Formula; Space group; System; Theory; Remark; Result; lab value
rock-salt EuS; -; -; RPBE; the same as without the splitting, since it is a metal in RPBE; highest phonon frequency as q → 0 including the nonanalytic term 175 1/cm; zone-centre LO phonon = 266 cm⁻¹ (300 K)
chalcopyrite InCuS2; -; -; r²SCAN; without LO-TO splitting; maximum zone-center phonon frequency (no LO-TO splitting) 320 1/cm; highest zone-centre phonon = 328 cm⁻¹ (infrared spectroscopy)
hexagonal VSi2; -; -; vdW-DF2; -; atomic volume 13.5 A^3/atom; volume = 12.82 Å³/atom (diffraction)
chalcopyrite AlCuS2; -; single point on the r2SCAN geometry; AFQMC, under hydrostatic pressure; in a supercell of 8 atoms, carried to the infinite crystal by the RPA; bulk modulus K 87 GPa; bulk modulus = 94 GPa (chalcopyrite)
scheelite-type WSrO4; -; -; B3LYP; -; formation energy -2.92 eV per atom; formation enthalpy = -2.8243 eV/atom (298 K)
vacancy-ordered double perovskite SnRb2Br6; Fm-3m, #225; -; PBE; -; atomic volume 37.0 A^3/atom; -
cubic ZrBaO3; Pm-3m, #221; -; HSE06; -; computed E_g (direct) 4.98 eV; smallest direct gap = 4.89 eV (cubic perovskite, UV-visible transmittance)
zinc-blende BeTe; -; -; HSE06+D3; -; formation energy -0.45 eV per atom; -
WAl4; Cm; -; r2SCAN+D3; -; formation energy -0.15 eV per atom; -
C15 Pt2Gd; -; single point on the r2SCAN geometry; RPA; -; formation energy -1.10 eV per atom; formation enthalpy = -299.9 kJ/mol (powder, direct synthesis calorimetry)
γ-CuI; -; -; r2SCAN+D3; -; bulk modulus K 47 GPa; bulk modulus = 35.5 GPa
triclinic TlSbS2; -; geometry from r2SCAN plus rVV10 nonlocal correlation; DD-RSH-CAM with spin-orbit coupling; -; computed band-gap energy 1.85 eV; band gap = 1.54 eV (300 K, indirect, electroabsorption)
In2BaO4; P2_1/c, #14; -; BLYP; -; formation energy -1.89 eV per atom; -
La5Si3; I4/mcm, #140; -; r²SCAN; -; formation energy -0.68 eV per atom; -
hexagonal GaInO3; P6_3/mmc, #194; -; PBE0; -; atomic volume 11.5 A^3/atom; volume = 11.42 Å³/atom (diffraction)
InYBa2Te5; Cmc2_1, #36; geometry from r2SCAN plus rVV10 nonlocal correlation; DD-r2SCANH with spin-orbit coupling; -; computed band-gap energy 1.43 eV; band gap = 1.36 eV (powder, diffuse reflectance)
B1 CaSe; -; -; rev-vdW-DF2; -; "isotropic shear modulus 35.2 GPa; isotropic modulus of elasticity E 86.0 GPa; Poisson coefficient ν in the isotropic approximation 0.220; C11 118 GPa; C12 17.7 GPa; C13 17.7 GPa"; -
LiBa4Ta3O12; P63mc; -; HSE06; -; "unit-cell parameter a 5.791 Å; unit-cell parameter c 19.136 Å"; a = 5.802, c = 19.085 Å (8H perovskite)
OsNaO3; Pnma, #62; -; r2SCAN0; -; spin moment of osmium 1.31 μB; ordered moment = 1 μB (for Os, by neutrons and x-rays)
thortveitite-type Mn2P2O7; -; -; HSEsol; -; atomic volume 11.2 A^3/atom; volume = 11.45 Å³/atom (diffraction)
Ga3Pr3Ge2O10S3; P-62c, #190; -; optB86b-vdW; -; formation energy -2.25 eV per atom; -
tetragonal InAgSe2; -; geometry from r2SCAN plus rVV10 nonlocal correlation; r2SCAN with spin-orbit coupling; -; computed band-gap energy 0.37 eV; band gap = 1.18 eV
LaTi2Al20; Fd-3m; -; r²SCAN; -; formation energy -0.25 eV per atom; -
Au2Lu; I4/mmm, #139; -; MS2; -; "unit-cell parameter a 3.616 Å; unit-cell parameter c 8.863 Å"; a = 3.623, c = 8.875 Å (MoSi2 type)
demicheleite-(Br) (BiSBr); -; -; revPBE; it relaxed far from the starting structure; formation energy -0.53 eV per atom; formation enthalpy = -168 kJ/mol (give or take 0.02, at 298 K, from decomposition pressures)
rock-salt CaO; -; -; LDA; -; computed E_g (direct) 3.81 eV; smallest direct gap = 6.88 eV (NaCl structure, 2 K, at X)
beta-CdTeO3; Pnma, #62; -; r2SCAN0; -; formation energy -1.21 eV per atom; CdTeO3 (phase not stated): formation enthalpy = -645.6 kJ/mol (crystalline)
tausonite (TiSrO3); -; -; PBE+D3; -; bulk modulus K 178 GPa; bulk modulus = 174.2 GPa (cubic perovskite, calculated from measured elastic constants)
Rb4GeP4Se12; Pca2_1, #29; geometry from r2SCAN plus rVV10 nonlocal correlation; G₀W₀@r2SCAN; -; computed E_g (direct) 2.79 eV; -
CeB6; Pm-3m; -; AM05; -; atomic volume 9.8 A^3/atom; volume = 10.14 Å³/atom (298 K, diffraction)
Cs2TlAgBr6; Fm-3m; -; r2SCAN0; -; unit-cell parameter a 11.121 Å; a = 11.08 Å
Cs4GeP4Se12; Pca2_1, #29; -; BEEF-vdW; -; "unit-cell parameter a 15.118 Å; lattice parameter b 7.931 Å; unit-cell parameter c 25.534 Å"; a = 14.327, b = 7.62, c = 24.63 Å (293 K, diffraction, on the paper's own axes)